Computed values

SnNaSb (space group P6_3mc) / PET-MAD-S 1.6 (machine-learned potential) / bulk modulus B0: 27 GPa
YBi2O4Cl (space group P4/mmm), +2.25% biaxial strain in the (110) plane / r2SCAN / calculated band gap: 1.84 eV; vs measured: unstrained YBi2O4Cl (P4/mmm): band gap 2.5 eV (powder, diffuse reflectance)
YNbO4 (space group P21/c), +2.4% uniaxial strain along [001] / PBE (remark: doubtful: the differences between the cells may be largely numerical noise or rounding) / me*: 0.72 m0
Rh / PBEsol (remark: doubtful) / bulk modulus B0: 291 GPa; vs measured: bulk modulus 276 GPa (fcc, 298 K, annealed)
ordered In0.25Ga0.75S (space group P3m1) / PBE+D3(BJ) / formation energy: -0.68 eV/atom
ordered AlP0.5As0.5 (space group Cm) / r2SCAN / calculated band gap: 1.81 eV
ordered AuGa0.5Al0.5S2 (space group I-4) / PBE / formation energy: -0.47 eV/atom
ordered Ga1.5Al0.5PBi (space group Amm2) / revPBE / formation energy: -0.13 eV/atom
CrZr10Sb5 (space group I422), uniaxial strain ∥ [110]: +2% / revPBE / cell volume per atom: 22.5 Å^3/atom
HfO2 (space group P42/nmc), -2% biaxial strain in the (001) plane / MACE-MPA-0 (machine-learned potential) / cell volume per atom: 10.9 Å^3/atom; vs measured: unstrained HfO2 (P21/c): volume 11.53 Å³/atom (diffraction)
Zn3Cd3Sb4 (space group P-42m), at 6 GPa / PBEsol / cell volume per atom: 24.6 Å^3/atom
NbLaO4 (space group P2_1) / PBEsol / formation energy: -3.13 eV/atom
α-BeCl2 (space group Ibam), +3.6% biaxial strain in the (001) plane / rVV10 / harmonic mean of the directional hole effective masses: 3.183 m0 / elastic strain energy: 3.312 meV atom⁻¹ / ⟨σ∥⟩ (tension positive): 0.739 GPa
ordered In0.5Ga0.5S0.5Se0.5 (space group P3m1) / MACE-MPA-0+D3(BJ) (machine-learned potential) / cell volume per atom: 25.9 Å^3/atom
In2AlAs3 (space group Pm), -2.4% uniaxial strain along [100] / PBEsol (remark: doubtful: the gap is so narrow that the bands may be inverted) / me*: 0.03 m0
rocksalt InAs, +0.8% biaxial strain parallel to (111) / SevenNet-l3i5 (machine-learned potential) (remark: without LO-TO splitting) / highest-frequency Γ mode without LO–TO splitting: 51 1/cm; vs measured: unstrained InAs (F-43m): highest zone-centre phonon 216.3 cm⁻¹ (Raman line scan)
CdSnO2 (space group P4mm), at p = 4.5 GPa / PBE+D3(BJ) / cell volume per atom: 15.2 Å^3/atom
LaBiAl2O6 (space group P42/mcm) / MACE-MPA-0 (machine-learned potential) / formation energy: -2.82 eV/atom
ZnGeAs2 (space group R3m) / PBE / density of states within about 0.2 eV of the Fermi energy: 0.173 states/eV per atom / mean Fermi speed: 4.412 10⁵ m/s / Voigt–Reuss–Hill shear modulus: 27.43 GPa / E_VRH: 70.85 GPa / total-energy difference E − E_I-42d: 57.42 meV atom⁻¹ / VRH Poisson's ratio: 0.291
ordered Mg0.5Zn0.5O (space group P3m1), -1.5% biaxial strain parallel to (0001) / PBEsol / total (electronic + ionic) dielectric constant: 7.4
CoCuAl2 (space group P4/mmm), at 5 GPa / LAK / density of states within about 0.2 eV of the Fermi energy: 0.427 states/eV per atom
IrLaP (space group I4_1md), -2.25% biaxial strain parallel to (110) / PBEsol / cell volume per atom: 19.7 Å^3/atom
VSeTe, 2D form / MS2 (remark: doubtful) / ionisation energy: 5.56 eV
Al3CuNi (space group I4mm) / PET-OMat-S (machine-learned potential) / elastic constant C11: 142.5 GPa / elastic constant C12: 92.88 GPa / elastic constant C13: 99.06 GPa / elastic constant C33: 122.3 GPa / elastic constant C44: -33.04 GPa